Within hybrid DFT (HSE06), Y6Te5Se [C2/m] is found to have a computed energy gap of 0.00 eV.

Ag2ZnSiS4 [Pc] was studied in DFT (r2SCAN), where its average Bader volume of Ag equals 21.5 Å^3, its average Bader volume of Zn equals 13.2 Å^3, its average Bader volume of Si equals 5.9 Å^3 and its average Bader volume of S equals 26.2 Å^3.

KCuMnCl5 [C2/c] was studied in r2SCAN+U+rVV10, where its μ_0M_s equals 0.24 T.

Li4CoIrO6 [C2] was studied in hybrid DFT (HSE06), where its computed energy gap equals 1.56 eV.

Nd2RhSi3 [P6/mmm] was studied in DFT (r2SCAN), where its G equals 65.5 GPa, its Young modulus equals 163 GPa, its Poisson's ratio σ equals 0.24, its theoretical density equals 6.37 g/cc, its bulk modulus equals 102 GPa and its universal elastic anisotropy (AU) equals 0.23.

Within r2SCAN+rVV10 shifted to the HSE06 gap, Cs4HBrCl2 [P2/m] is found to have a n∞ of 1.60, a high-frequency dielectric constant of 2.57, a n at 589 nm of 1.63, a birefringence in the long-wavelength limit of 0.002, a double refraction for 589 nm light of 0.002 and an Abbe value of 32.

Within DFT (r2SCAN), Zr2Ga2Al [Fdd2] is found to have a plasma energy of 3.32 eV, a square root of the mean-square Fermi velocity of 3.81 ×10⁵ m/s, a ρλ of 18.4 ×10⁻¹⁶ Ω m², a lowest Drude plasma frequency of 2.62 eV, a highest plasma frequency ωp in any direction of 3.85 eV and a resistivity × MFP along the best axis of 14.6 ×10⁻¹⁶ Ω m².

Within DFT (r2SCAN), Y2MgCu [Cmcm] is found to have a plasma energy of 3.08 eV, a square root of the mean-square Fermi velocity of 3.37 ×10⁵ m/s, a ρλ of 18.9 ×10⁻¹⁶ Ω m², a lowest Drude plasma frequency of 2.42 eV, a highest plasma frequency ωp in any direction of 3.75 eV and a resistivity × MFP along the best axis of 13.3 ×10⁻¹⁶ Ω m².

Within DFT (r2SCAN), Ba2AuF6 [Cmce] is found to have an electron effective mass along the b axis of 2.0 m₀, a me*[100] of 4.3 m₀ and a c-axis electron effective mass of 9.2 m₀.

Within DFT (r2SCAN), Zr2FeRu [P4/mmm] is found to have a CIE 1976 lightness of 77, a CIE 1976 a* coordinate of 0.00, a b* value of -1 and a chroma in the CIE L*a*b* colour space of 1.

Within r2SCAN shifted to the HSE06 gap with spin–orbit coupling, Rb3Pa3UN8 [R-3m] is found to have a n∞ of 2.31, a high-frequency dielectric constant of 5.34, a n at 589 nm of 2.43, a birefringence in the long-wavelength limit of 0.417, a double refraction for 589 nm light of 0.497 and an E_onset (direct absorption, α = 1/μm) of 2.97 eV.

Within r2SCAN+U, RbKCrO3 [P-1] is found to have an average electron effective mass of 3.90 m₀.

The 121Sb Mössbauer spectrum of CrSbF4 [Pmn21] was studied in DFT (r2SCAN), where its antimony isomer shift referenced to InSb equals -5.54 mm/s, its Sb quadrupole coupling constant equals 35.59 mm/s, its electric field gradient Vzz at Sb equals -81.2 ×10²¹ V/m² and its quadrupole asymmetry parameter for antimony equals 0.35.

SrBi2As2 [R-3m] was studied in r2SCAN+rVV10, where its intensity reflection coefficient at 450 nm equals 47 %, its intensity reflection coefficient at 550 nm equals 47 %, its intensity reflection coefficient at 633 nm equals 40 % and its intensity reflection coefficient at 650 nm equals 38 %.

Within r2SCAN+rVV10, C13H18N6O [P-1] is found to have a nearest-neighbour bond length d(H–O) of 0.99 angstrom, a nearest-neighbour bond length d(C–H) of 1.08 angstrom and a nearest-neighbour bond length d(C–N) of 1.27 angstrom.

Mn2FePt5 [Cmmm] was studied in DFT (r2SCAN), where its Mn 3d projected DOS at the Fermi level (states/eV per Mn atom) equals 0.14, its Fe 3d projected DOS at the Fermi level (states/eV per Fe atom) equals 0.82 and its Pt 5d projected DOS at the Fermi level (states/eV per Pt atom) equals 0.34.

In experiments on SiO2 (P42/mnm), the optical gap is 8.75 eV (single crystal, 290 K, optical absorption threshold). In experiments on SiO2 (phase not stated), the band gap is 9.0 eV (300 K). Within hybrid DFT (HSE06), high tridymite (silicon dioxide) is found to have a computed smallest direct gap of 7.16 eV and a computed SOC-corrected band gap of 7.15 eV.

Ti2ZnGa [Fm-3m] was studied in DFT (r2SCAN), where its 4p orbital population per Ga atom (occupied states) equals 2.9 and its gallium 4p band centre (filled states only, Fermi level at zero) equals -3.09 eV.

Y2HfPt2 [P4/mbm] was studied in DFT (r2SCAN), where its N(EF) equals 0.80 per eV per atom.

KLiBi2F8 [P-1] was studied in DFT (r2SCAN), where its 3p orbital population per K atom (occupied states) equals 6.0, its occupied K 3p band centre relative to the VBM equals -9.84 eV, its 6s orbital population per Bi atom (occupied states) equals 1.9, its occupied Bi 6s band centre relative to the VBM equals -7.03 eV, its 6p orbital population per Bi atom (occupied states) equals 1.0 and its occupied Bi 6p band centre relative to the VBM equals -3.76 eV.

Ba2PI [R-3m] was studied in r2SCAN+rVV10, where its nearest-neighbour bond length d(Ba–P) equals 3.19 angstrom and its nearest-neighbour bond length d(Ba–I) equals 3.68 angstrom.

Ru4RhAl5 [P4/mmm] was studied in DFT (r2SCAN), where its plasma energy equals 6.47 eV, its square root of the mean-square Fermi velocity equals 5.70 ×10⁵ m/s, its ρλ equals 7.90 ×10⁻¹⁶ Ω m², its lowest Drude plasma frequency equals 5.52 eV, its highest plasma frequency ωp in any direction equals 6.90 eV and its resistivity × MFP along the best axis equals 6.69 ×10⁻¹⁶ Ω m².

Within DFT (r2SCAN), MgNi3In2 [P6/mmm] is found to have a nearest-neighbour bond length d(Mg–Ni) of 2.60 angstrom, a nearest-neighbour spacing d(Ni–Ni) of 2.60 angstrom and a nearest-neighbour bond length d(Ni–In) of 2.61 angstrom.

Within r2SCAN+rVV10, LaPd2Bi2 [P2_1/m] is found to have an average Bader charge of La of 1.58 e, an average Bader charge of Pd of -0.71 e and an average Bader charge of Bi of -0.08 e.

La3Pd3Au2 [P-62m] was studied in DFT (r2SCAN), where its plasma energy equals 3.02 eV, its square root of the mean-square Fermi velocity equals 4.81 ×10⁵ m/s, its ρλ equals 27.6 ×10⁻¹⁶ Ω m², its lowest Drude plasma frequency equals 2.72 eV, its highest plasma frequency ωp in any direction equals 3.55 eV and its resistivity × MFP along the best axis equals 22.1 ×10⁻¹⁶ Ω m².

Within r2SCAN shifted to the HSE06 gap, Rb2XeF8 [Imm2] is found to have a n∞ of 1.68, a high-frequency dielectric constant of 2.81, a n at 589 nm of 1.72, a birefringence in the long-wavelength limit of 0.054, a double refraction for 589 nm light of 0.045 and an Abbe value of 21.

Within DFT (r2SCAN), TaCoNi4 [P6/mmm] is found to have a volume of 11.5 A^3/atom.

Mg3ZrRh4 [R-3m] was studied in DFT (r2SCAN), where its CIE 1976 lightness equals 77, its CIE 1976 a* coordinate equals 0.00, its b* value equals 1 and its chroma in the CIE L*a*b* colour space equals 1.

LiPd6Si4 [P-6m2] was studied in DFT (r2SCAN), where its ε2^inter(0.5 eV) equals 56, its ε2^inter(0.75 eV) equals 40, its ε2^inter(1 eV) equals 48, its ε2^inter(1.25 eV) equals 33, its ε2^inter(1.5 eV) equals 20 and its ε2^inter(2 eV) equals 15.

Within DFT (r2SCAN), MgFePd6 [P4/mmm] is found to have a volume of 14.8 A^3/atom.

Sc2S2IBr [Pmm2] was studied in r2SCAN+rVV10, where its Br NQCC (absolute value) equals 78.3 MHz and its frequency of the uppermost Br NQR line equals 40.6 MHz.

Within DFT (r2SCAN), CoRuS4 [P2_1/c] is found to have a m(Co) of 1.15 μB and a m(Ru) of -0.09 μB.